* FeNiPt8 (P2/m): r2SCAN magnetic moment per atom 0.59 μB/atom
* inverse Heusler FeGaMn2 (F-43m), -2% (001) biaxial strain: PBEsol+SOC magnetic moment per atom 1.35 μB/atom; vs measured: unstrained FeGaMn2 (tetragonal Heusler (D0_22-type), I4/mmm): saturation moment per atom 0.1775 μB (5 K, magnetometry)
* NiPt (R-3m), +0.75% (10-10) biaxial strain: r2SCAN magnetic moment per atom 0.57 μB/atom; vs measured: unstrained NiPt (disordered, Fm-3m): saturation moment per atom 0.25 μB (disordered, vibrating sample magnetometer)
* NdNi4Ag (F-43m): OFR2 magnetic moment per atom 0.30 μB/atom
* AsGdNi (P63/mmc), using the LaNiAs cell parameters: r2SCAN magnetic moment per atom 2.40 μB/atom
* B2 MnRh, +0.8% (110) biaxial strain: SCAN+rVV10 magnetic moment per atom 2.07 μB/atom
* NiPdPt8 (P4/m): LDA magnetic moment per atom 0.14 μB/atom
* BaNNd (P4/nmm): HSE12 magnetic moment per atom 1.02 μB/atom
* Fe6Co2NiSi3 (Imm2): optB88-vdW magnetic moment per atom 1.23 μB/atom
* Ge4IrMn2RuY2 (C222): PBEsol magnetic moment per atom 0.57 μB/atom
* L12 Ni3Pt, (001)-plane biaxial strain: +1.5%, cell clamped out of plane: LDA magnetic moment per atom 0.59 μB/atom; vs measured: unstrained Ni3Pt (Cu3Au type (L1_2), ordered, Pm-3m): saturation moment per atom 0.38 μB (annealed, ordered; extrapolated to 0 K)
* FeMnSi8 (Cmmm): LDA magnetic moment per atom 0.03 μB/atom
* GaMnNi2 (Fm-3m): r2SCAN+rVV10 magnetic moment per atom 1.18 μB/atom; vs measured: saturation moment per atom 1 μB (bulk samples)
* AlFe2Ge (Fm-3m): WC magnetic moment per atom 0.00 μB/atom
* F6NaRu (P312): HLE17 magnetic moment per atom 0.38 μB/atom
* MnNi5 (Cmmm), [100]–[010] shear strain: +3.38%: PBEsol+SOC magnetic moment per atom 1.02 μB/atom
* Co4Cu2Ni5Pt (I4/mmm): PBEsol magnetic moment per atom 0.84 μB/atom
* L12-ordered Fe3Pt, -1.2% (110) biaxial strain: PBEsol magnetic moment per atom 1.97 μB/atom; vs measured: unstrained Fe3Pt (Cu3Au (L1_2) type, ordered, Pm-3m): saturation moment per atom 2.2 μB (extrapolated to 0 K, magnetization)
* elpasolite Cl6Cs2FeNa, [001]–[110] shear strain: +2.25%: HSE06 magnetic moment per atom 0.50 μB/atom
* BeMnO4Zn2 (I-42m), under uniaxial strain of -0.8% in the [110] direction: r2SCAN+rVV10 magnetic moment per atom 0.62 μB/atom
* O3S3Ti4 (C2): PBEsol magnetic moment per atom 0.06 μB/atom
* Mg2LiNi (P4/mmm), on the lattice of Mg2PdNi: HISS magnetic moment per atom 0.03 μB/atom
* Mn3WB8 (Fmmm): HISS magnetic moment per atom 0.95 μB/atom
* LaNdRh4Pt6 (Immm): PBEsol+U magnetic moment per atom 0.08 μB/atom